DFT results

DFT (r2SCAN) gives praseodymium dysprosium lutetium oxide (Pr17Dy6LuO36) [P1] a ρ_calc of 6.76 g/cm3 and an E_compound − E_competing phases of 7 meV/atom.
r2SCAN+rVV10 predicts that CaCuIn3 intermetallic [Pnma] has a formation energy from the elements of -0.34 eV per atom.
DFT (r2SCAN) predicts that a (2 2 1) slab of Zr8O2N3 [C2/m] has a surface energy of 1.68 J/m^2.
r2SCAN+rVV10 gives Ag3SiS4 [I-42m] a bulk modulus B of 68 GPa.
DFT (r2SCAN) gives Mg17Zn9RuO27 [R3m] a bulk modulus B of 178 GPa.
r2SCAN+rVV10 predicts that the (100) surface of Mg3Hg12TiS16 [I-43m] has a surface energy of 0.41 J/m^2.
DFT (r2SCAN) predicts that a (1 1 1) slab of Zr2Ni3 intermetallic [Fdd2] has a ΔE_H* (r2SCAN) of -1.06 eV.
r2SCAN with the RPA's correction predicts that copper has a RPA-corrected average energy of a set of vacancies of 1.22 eV.
Slack's formula on r2SCAN's elastic constants predicts that Ruddlesden–Popper Sr3Sn2O7 [Cmc2_1] has a phonon thermal conductivity at T = 300 K (Slack model) of 4.8 W m-1 K-1.
r2SCAN+rVV10 gives the (001) surface of Lu3GeSe2 [Immm] a WF of 2.65 eV.
hybrid DFT (HSE06) predicts that yellow thallous iodide has a calculated electronic band gap of 2.62 eV. Experimentally, TlI (Cmcm) has a band gap of 2.79 eV.
r2SCAN+U predicts that CaFeSiO4 [Pnma] (remark: the magnetic order is undecided) has a total magnetic moment per atom of 0.57 μB/atom.
GW (G₀W₀@r2SCAN) predicts that chalcopyrite zinc tin diarsenide (start: r²SCAN) has a calculated electronic band gap of 0.67 eV. Measurements on it find a band gap of 0.7 eV (polycrystal, thermal gap from Arrhenius slope of high-temperature conductivity).
DFT (r2SCAN) predicts that potassium metaarsenate [P-1] has a total magnetic moment per atom of 0.00 μB/atom.
r2SCAN+rVV10 gives potassamide [P2_1/m] a ρ_calc of 1.81 g/cm3, an E_compound − E_competing phases of -100 meV/atom and a cohesive energy per atom of 3.05 eV per atom. Experimentally, it has a density of 1.64 g/cm³ (298 K).
DFT (r2SCAN) gives the (103) surface of Tb2PtAl4Si2 [I4/mmm] a WF of 3.16 eV.